How well do first-principles methods describe NaSi6 (Cmcm)?

Density: expt.: 2.395 g/cm³ | calculated: DFT-r2SCAN 2.39 g/cm³; DFT-PBEsol 2.41 g/cm³
Bulk modulus: expt.: 87 GPa (powder, synchrotron X-ray diffraction in a diamond anvil cell) | calculated: DFT-r2SCAN 82 GPa